Computed values

With DFT (r2SCAN), we obtain for Pt9CrTi2 [No. 123] a net magnetic moment μ of 0.28 μ_B/atom.
Calculations on RuIr3Rh4Mn4Si4 [No. 215] with SCAN+rVV10 yield a net magnetic moment μ of 1.19 μ_B/atom.
Calculations on RuPrSi [No. 129] (in the PrNiSi lattice) with DFT (PBEsol) yield a net magnetic moment μ of 0.71 μ_B/atom.
With DFT (PBEsol), we obtain for VCo4Ga3 [Cmcm] (at 5 GPa) a net magnetic moment μ of 0.25 μ_B/atom.
With rMS-RPBEl, we obtain for iron monoxide (FeO) [No. 139] (remark: not the ground state) a net magnetic moment μ of 0.00 μ_B/atom.
Calculations on SnCuMn2S4 [No. 121] with DFT (PBEsol) yield a net magnetic moment μ of 0.00 μ_B/atom.
With DFT (PBEsol), we obtain for Al6Fe6Cu3Mn [No. 5] (+1% (010) biaxial strain, out-of-plane dimension fixed) a net magnetic moment μ of 0.20 μ_B/atom.
With WC, we obtain for Co2AlSi [Fm-3m] (spins alternating (111) planes) a net magnetic moment μ of 0.00 μ_B/atom.
Calculations on TmCsO2 [No. 166] (in the RbTmO2 lattice) with DFT (PBEsol) yield a net magnetic moment μ of 0.50 μ_B/atom.
Calculations on ZnMnAsO [P4/nmm] (spins up-down-up-down) with SOGGA yield a net magnetic moment μ of 0.00 μ_B/atom.
Calculations on CoPtAg2Al4 [P4mm] with HSE03 yield a net magnetic moment μ of 0.13 μ_B/atom.
With HSEsol, we obtain for Co2TaMg [No. 225] (in the MgTaRu2 lattice) a net magnetic moment μ of 0.57 μ_B/atom.
Calculations on plutonium monosilicide (PuSi) [No. 221] with PBEsol+SOC yield a net magnetic moment μ of 2.44 μ_B/atom. Experimentally, PuSi (Pnma) has a saturation moment per atom of 0.165 μB (saturation magnetisation).
Calculations on InNi3 [No. 221] (+5.4% shear, axes [110] and [001]) with WC yield a net magnetic moment μ of 0.12 μ_B/atom.
Calculations on AgCo3Ir2 [No. 156] with optB88-vdW yield a net magnetic moment μ of 0.95 μ_B/atom.
Calculations on UPtAs2 [P4/nmm] with hybrid DFT (HSE06) yield a net magnetic moment μ of 0.52 μ_B/atom.